Compound & Symmetry & Case & Theory & Remark & Result & measured \\
\hline
Ca$_2$Ge & Pnma, No. 62 & - & rVV10 & - & lattice constant a 7.642 Å; lattice constant b 4.855 Å; lattice constant c 9.046 Å & a = 7.734, b = 4.834, c = 9.069 Å (diffraction, on the paper's own axes) \\
cubic SrTiO$_3$ & Pm$\bar{3}$m, No. 221 & - & MS2 & the highest polar mode's & TO phonon at Γ 538 cm⁻¹ & - \\
A15 Cr$_3$Ga & Pm$\bar{3}$n, No. 223 & - & PET-OMATPES (a learned potential that was trained on r²SCAN), at its own relaxed structure and not DFT's & - & volume 12 Å³ per atom & volume = 12.58 Å³/atom (diffraction) \\
MnBr$_2$ & P$\bar{3}$m1, No. 164 & - & rev-vdW-DF2 & - & spin moment of Mn 4.37 μB & ordered moment = 5 μB (CdI2 type, for Mn) \\
EuGa$_2$Se$_4$ & Fddd, No. 70 & - & revPBE & - & net moment 0.0 μB per atom & - \\
defect chalcopyrite HgGa$_2$S$_4$ & - & on the r2SCAN structure & G₀W₀@r²SCAN & - & computed band gap 3.0 eV & band gap = 2.84 eV (300 K, same data interpreted as direct gap, unpolarized, optical measurements) \\
Ti$_2$AlC MAX phase & P6$_3$/mmc, No. 194 & - & MS2 & - & lattice constant a 3.054 Å; lattice constant c 13.657 Å & a = 3.06, c = 13.62 Å (H phase, Cr2AlC type) \\
olivine-type LiMgPO$_4$ & - & - & B3LYP & of the electrons alone, at long wavelengths & refractive index 1.59; birefringence 0.0174 & - \\
Ni2Mo3O8 & P63mc & - & rev-vdW-DF2 & - & volume 11 Å³ per atom & - \\
pyrope garnet Mg$_3$Al$_2$Si$_3$O$_{12}$ & - & - & HSE06+D3 & the highest of several & LO phonon at Γ 1084 cm⁻¹ & - \\
chalcopyrite CuAlSe$_2$ & - & - & r²SCAN+D4 & - & energy of formation -0.7 eV per atom & - \\
bixbyite-type Tm$_2$S$_3$ & - & - & r²SCAN+D3 & - & lattice constant a 12.431 Å & a = 12.449 Å (θ, Mn2O3 type) \\
spinel Ag$_2$MoO$_4$ & - & - & HSE06 & - & electronic permittivity 4.09 & - \\
hexagonal La$_2$O$_3$ & P$\bar{3}$m1, No. 164 & - & PBE+D3 & - & volume 16 Å³ per atom & La2O3 (Ia-3): volume = 18.62 Å³/atom (diffraction) \\
tetragonal Zn$_3$P$_2$ & - & on the r2SCAN structure & GLLB-SC & - & computed least direct gap 0.64 eV & band gap = 1.5 eV (300 K, direct) \\
Tl$_2$CdSnSe$_4$ & I$\bar{4}$2m, No. 121 & - & rev-vdW-DF2 & - & lattice constant a 8.074 Å; lattice constant c 6.923 Å & a = 8.049, c = 6.857 Å (polycrystal, powder X-ray diffraction) \\
Mn2O3 & Pbca & - & HSE06+D3 & - & computed band gap 2.2 eV & Mn2O3 (ζ, perovskite, P-1): band gap = 0.45 eV (direct) \\
rhombohedral KIO$_3$ & - & - & HSE06 & - & computed least direct gap 3.95 eV & KIO3 (P1): optical gap = 4.02 eV (single crystal, 298 K, optical absorption edge) \\
isoferroplatinum (FePt$_3$) & - & - & LDA & in its own antiferromagnetic order & net moment 0.0 μB per atom & Fe0.25Pt0.75 (alloy, Fm-3m): saturation moment per atom = 0.94 μB (4.2 K, magnetization) \\
ScAlO3 perovskite & Pnma & - & AM05 & - & lattice constant a 5.221 Å; lattice constant b 7.219 Å; lattice constant c 4.922 Å & a = 5.232, b = 7.205, c = 4.937 Å (283 K, diffraction, on the paper's own axes) \\
BaSm$_2$ZnO$_5$ & Pnma, No. 62 & - & r2SCAN & of the electrons alone, at long wavelengths & refractive index 2.08; birefringence 0.0282 & - \\
alpha-GeS & - & - & HSEsol & - & computed band gap 1.6 eV & band gap = 1.69 eV (orthorhombic layered alpha-GeS, 0 K, optical absorption) \\
cubic perovskite SrGeO$_3$ & - & - & PBE0 & - & bulk modulus 196 GPa & bulk modulus = 194 GPa (powder X-ray diffraction in a diamond anvil cell) \\
Zr$_5$Pb$_3$ & P6$_3$/mcm, No. 193 & - & PBE & - & volume 24 Å³ per atom & volume = 23.04 Å³/atom (diffraction) \\